Simulation summary

Within LDA, alpha-cesium lead iodide (space group Pm3̄m) (P = 4 GPa) is found to have an atomic volume of 40 Å³ per atom. In the lab, CsPbI3 (Pnma) at ambient pressure shows a volume of 44.39 Å³/atom (293 K, diffraction).
Within PBEsol, YScO₃ (yttrium scandate) (space group P3m1) is found to have an atomic volume of 12 Å³ per atom.
ordered GeS₀.₅Te₀.₅ (space group Cm) was studied in PBEsol, where its atomic volume equals 23 Å³ per atom.
ordered Rb₀.₅K₀.₅PbCl₃ (space group P4/mmm) was studied in MACE-MPA-0 (machine-learned potential), where its atomic volume equals 37 Å³ per atom.
Within r2SCAN+rVV10, ZnCdPbO₃ (space group P4mm) (P = 3 GPa) is found to have an atomic volume of 15 Å³ per atom.
Within PBEsol, Ba₂Zn₃As₂O₂ (space group I4/mmm) ((100)-plane biaxial strain: +1.5%) is found to have an atomic volume of 19 Å³ per atom.
Within PBEsol, ordered Ba₀.₅Sr₀.₅HfO₃ (space group Pmm2) (P = 3 GPa) is found to have an atomic volume of 14 Å³ per atom.
Within PBE, TiRuO3 (space group R3c) is found to have an atomic volume of 10 Å³ per atom.
Within PBEsol, Cd₃Se₂Te (space group P3m1) ((0001)-plane biaxial strain: +3%) is found to have an atomic volume of 31 Å³ per atom.
Within r2SCAN, Sc₂BiAlO₆ (space group R3) is found to have an atomic volume of 12 Å³ per atom.
Al2AsP (space group P3m1) was studied in GFN1-xTB (tight binding), where its atomic volume equals 22 Å³ per atom.
MoPAs (space group Cm) (+0.8% uniaxial strain along [100]) was studied in PBE, where its atomic volume equals 16 Å³ per atom.
Within PBEsol, In₂S₂Te (space group I4₁md) is found to have an atomic volume of 31 Å³ per atom.
ordered Ba₀.₅Sr₀.₅ZrO₃ (space group Imm2) was studied in MACE-MPA-0 (machine-learned potential), where its atomic volume equals 15 Å³ per atom.
Be₂TaVC₂ (space group P6̄m2) was studied in PBEsol, where its atomic volume equals 9 Å³ per atom.
ordered Hg₀.₅Zn₀.₅S (space group P6₃mc) (P = 1.5 GPa) was studied in PBE, where its atomic volume equals 23 Å³ per atom.
ordered GeBi₂Se₁.₅Te₂.₅ (space group R3m) was studied in rev-vdW-DF2, where its atomic volume equals 29 Å³ per atom.
Within PBEsol, TaWAl₆ (space group P4/mmm) is found to have an atomic volume of 15 Å³ per atom.
Sb₇Br₃ (space group C2/m) (P = 3 GPa) was studied in PBEsol, where its atomic volume equals 27 Å³ per atom.
B1 magnesium telluride was studied in PBEsol, where its atomic volume equals 26 Å³ per atom. Measurements on MgTe (P63mc) find a volume of 33.00 Å³/atom (diffraction).
ordered Ga₀.₇₅Al₀.₂₅P (space group P4̄m2) was studied in PBEsol+D3, where its atomic volume equals 20 Å³ per atom.
NiAs-type niobium monosulfide was studied in PBEsol, where its atomic volume equals 15 Å³ per atom. Experimentally, it has a volume of 15.42 Å³/atom (diffraction).
Within PBE+D3(BJ), HfVSe4 (space group P-3m1) (-1% biaxial strain in the (0001) plane) is found to have an atomic volume of 21 Å³ per atom.
half-Heusler ZrPdSn was studied in PET-MAD-S 1.6 (machine-learned potential), where its atomic volume equals 21 Å³ per atom. Measurements on ZrPdSn (F-43m) find a volume of 21.05 Å³/atom (diffraction).